Simulation summary

trigonal Mg$_4$GeSiO$_8$ in #156 by PBEsol -> hole mass (harmonic mean over directions) 3.572 m_e
germanium monoselenide, two-dimensional crystal, +3% uniaxial strain along a shortest lattice vector by HSE06@PBE (remark: doubtful: the k-points may have missed a band edge, or a crossing of bands) -> calculated smallest direct gap 1.367 eV
gamma-InSe in R3m by PBE+D3(BJ) -> shear modulus (Hill average) 14.92 GPa, Young's modulus (Hill average) 37.78 GPa, elastic constant C11 64.25 GPa, elastic constant C12 20.60 GPa, elastic constant C13 13.27 GPa
CO2 in P3221, at 9 GPa by r²SCAN -> density 3.563 g/cm³, mean distance to the nearest neighbour 1.380 Å, shortest distance from C to another atom 1.380 Å; vs measured: CO2 (cubic, Pa-3) at ambient pressure: density 1.56 g/cm³ (194 K)
CaNiPI in R3m by PBE -> density 3.891 g/cm³, mean distance to the nearest neighbour 2.648 Å, lattice constant a 3.896 Å, lattice constant c 25.00 Å, mean distance from the Ni site to its 3 nearest neighbours 2.252 Å
ScCu2InO4 in C2/m, +1.5% uniaxial strain along [001] by r²SCAN -> volume 13.4 Å³/atom
rhombohedral GeSi$_3$O$_8$ in #160 by rSCAN -> calculated smallest direct gap 5.543 eV
cubic perovskite caesium cadmium fluoride, -1% biaxial strain in the (001) plane by r²SCAN -> volume 17.8 Å³/atom
rhombohedral GaAl$_3$O$_6$ in #148, +2% biaxial strain in the (0001) plane, other dimensions held by PBEsol (remark: without LO-TO splitting) -> top optical phonon 667 cm-1
blue gold (AuIn$_2$), -0.5% biaxial strain in the (001) plane by MACE-MPA-0 (machine-learned potential) -> volume 24.9 Å³/atom; vs measured: unstrained AuIn2 (Fm-3m): volume 22.91 Å³/atom (diffraction)
h-boron nitride in #194 by rev-vdW-DF2 -> volume 9.0 Å³/atom; vs measured: volume 9.04 Å³/atom (diffraction)
monoclinic Pt$_7$PdGeSi$_7$ in #6 by SevenNet-0 (machine-learned potential) (remark: without LO-TO splitting) -> top optical phonon 353 cm-1
Ga$_2$TeSe, two-dimensional crystal, +2% uniaxial strain in its plane, at right angles to a shortest lattice vector, other dimensions held by SevenNet-l3i5+D3(BJ) (machine-learned potential) -> lowest optical phonon at the zone centre (negative if imaginary) 35.28 cm⁻¹
trigonal YbReMnSb$_2$ in #156, at 4 GPa by MS2 (remark: 4f moments left out) -> density of states within about 0.2 eV of the Fermi level 0.395 states/eV per atom, spin polarisation near the Fermi level 47.08 %, largest spin moment on one atom 2.407 μB
HfSnSe$_2$Te$_2$, two-dimensional crystal by HSEsol (remark: doubtful: this k-mesh is coarse for a metal) -> work function 5.56 eV
orthorhombic Mo$_2$Se$_3$Te in #31 by r²SCAN+rVV10 (remark: doubtful: it includes the strain energy of another functional's geometry) -> energy of formation -0.62 eV/atom